First-principles data

Calculations on Ga2PAs [Cm] with r2SCAN yield a calculated energy band gap of 1.3 eV. As measured, GaP0.5As0.5 (alloy, F-43m) has a band gap of 2.05 eV.

With BLYP, we obtain for ordered Si0.5Ge2.5N4 [Pm] (+1.5% biaxial strain in the (010) plane) a calculated energy band gap of 2.3 eV.

Calculations on ordered MoSe1.5Te0.5 [Imm2] (+3% biaxial strain in the (010) plane) with HSE03 yield a calculated energy band gap of 0.5 eV. In experiments on MoSe1.5Te0.5 (alloy, P63/mmc), the optical gap is 1.42 eV (1 layer, photoluminescence peak).

With r2SCAN, we obtain for ordered SnSe0.4Te0.6 [R-3m] (+1.2% uniaxial strain along [0001]) a calculated energy band gap of 0.0 eV.

With r2SCAN, we obtain for rock-salt CsF [Fm-3m] (+3% biaxial strain in the (001) plane) a calculated energy band gap of 5.8 eV. Experiment gives unstrained CsF (Fm-3m) a band gap of 9.9 eV.

Calculations on 2H-WSe2 (+1.5% biaxial strain in the (0001) plane) with GW (G₀W₀@PBE) yield a calculated energy band gap of 1.3 eV. Experimentally, unstrained WSe2 (P63/mmc) has a band gap of 1.2 eV (indirect).

With HSE06, we obtain for LaMoP3 [Ama2] (at 1 GPa) a calculated energy band gap of 0.0 eV.

Calculations on ordered Ga1.5Al0.5O3 [Cm] (+1.5% shear strain between [100] and [010]) with HSE06@PBE yield a calculated energy band gap of 4.1 eV. In the lab, Ga1.5Al0.5O3 (alloy, monoclinic beta, C2/m) shows a band gap of 5.15 eV (film, XPS energy loss onset).

Calculations on AlP [P63mc] (on the lattice of AlAs) with HSE06 yield a calculated energy band gap of 2.7 eV. In the lab, unstrained AlP (adamantine, F-43m) shows a band gap of 2.41 eV (300 K).

With r2SCAN+D3(BJ)-ATM, we obtain for rock-salt CaO [Fm-3m] (+1% biaxial strain in the (001) plane) a calculated energy band gap of 4.1 eV. As measured, unstrained CaO (Fm-3m) has a band gap of 6.9 eV (direct, from optical data).

Calculations on CsLiTaNbO6 [R3m] with HSE06@PBE yield a calculated energy band gap of 4.6 eV.

Calculations on Mg2ScTa [Pmm2] (+2.4% biaxial strain in the (001) plane) with LDA yield a calculated energy band gap of 0.0 eV.

With r2SCAN, we obtain for PbZrO3 [P4mm] a calculated energy band gap of 2.6 eV.

With GW (G₀W₀@PBE), we obtain for MoSTe [R3m] (-2.4% biaxial strain in the (0001) plane, other dimensions held) a calculated energy band gap of 0.8 eV.

With rev-vdW-DF2, we obtain for FeCoSi4 [R-3m] a calculated energy band gap of 0.0 eV.

With HSE06@PBE, we obtain for SnGe2Si3N8 [Pm] (-2% uniaxial strain along [100]) a calculated energy band gap of 4.0 eV.

With PBEsol, we obtain for a two-dimensional crystal of MgP2ZrS6 (on the lattice of MgP2TiS6) a calculated energy band gap of 0.0 eV.

With PBE, we obtain for In3B5As8 [Pm] a calculated energy band gap of 0.0 eV.

Calculations on ZrSnTe4 [P3m1] (on the lattice of TiSnTe4) with PBE yield a calculated energy band gap of 0.0 eV.

Calculations on SnZrO3 [P4mm] with RPBE yield a calculated energy band gap of 1.5 eV.

Calculations on LiAg2Al [P4/mmm] (P4/mmm order with 67% unlike pairs) with PBE yield a calculated energy band gap of 0.0 eV.

With PBE0, we obtain for HgCdSeTe [P3m1] a calculated energy band gap of 1.1 eV.

Calculations on Cu2InAlO4 [P-3m1] with r2SCAN+D3(BJ) yield a calculated energy band gap of 1.1 eV.

With GW (G₀W₀@PBE), we obtain for Ti2N2O [Cmc2_1] (-4.5% uniaxial strain along [100]) a calculated energy band gap of 3.4 eV.

Calculations on Ta2WS6 [Cm] (+2.25% biaxial strain in the (001) plane, other dimensions held) with PBE+D3(BJ) yield a calculated energy band gap of 0.0 eV.

Calculations on LaPd3B [Pm-3m] (at 4 GPa) with PBE yield a calculated energy band gap of 0.0 eV.

With r2SCAN, we obtain for spinel ZnIn2O4 [Fd-3m] (+2% uniaxial strain along [111]) a calculated energy band gap of 1.6 eV.

With LDA, we obtain for AgLi2CuS2 [P-6m2] a calculated energy band gap of 0.2 eV.

Calculations on MgCdZnO3 [Cm] (+0.5% biaxial strain in the (001) plane) with HSE06@PBE yield a calculated energy band gap of 2.3 eV.

Calculations on alpha-Si3N4 (+1% biaxial strain in the (0001) plane) with HSE06@PBE yield a calculated energy band gap of 5.9 eV. Measurements on unstrained Si3N4 (P31c) find an optical gap of 5.6 eV (powder, diffuse reflectance edge).

Calculations on SiO2 [I4/mmm] (-1% uniaxial strain along [100]) with r2SCAN yield a calculated energy band gap of 6.1 eV. Experimentally, unstrained SiO2 (amorphous) has a band gap of 8.9 eV (approximate).

With HSE06@PBE, we obtain for Ba3CdF8 [Pm] (+2.4% uniaxial strain along [100]) a calculated energy band gap of 6.9 eV.